First-principles data

GW (G0W0 from HSE06) run on LaTeBr in P4/nmm, on the lattice of LaTeCl finished: calculated minimum vertical band gap = 1.051 eV
GLLB-SC run on rhombohedral KNbO₃ in No. 160, +0.8% (112̄0) biaxial strain finished: calculated minimum vertical band gap = 5.353 eV
hybrid DFT (HSE06) run on cubic Bi1 In4 P3 in No. 215 finished: calculated minimum vertical band gap = 0.256 eV
hybrid DFT (HSE06) run on orthorhombic Al1 As1 O4 in No. 65 finished: calculated minimum vertical band gap = 3.670 eV, orientationally averaged effective hole mass (harmonic average) = 1.267 m_0
DFT (PBEsol) run on orthorhombic Be2 Hg2 S1 Te3 in No. 25 finished: calculated minimum vertical band gap = 0.225 eV
DFT-LDA run on tetragonal Al4 As1 P2 Sb1 in No. 121 finished: calculated minimum vertical band gap = 0.992 eV
DFT-LDA run on cubic As1 Ni1 Sc1 in No. 216 finished: calculated minimum vertical band gap = 1.375 eV
DD-RSH-CAM run on tetragonal S2 Sn1 in No. 137 finished: calculated minimum vertical band gap = 2.449 eV [experiment: S2 Sn1 (P-3m1): smallest direct gap = 2.88 eV (optical measurement)]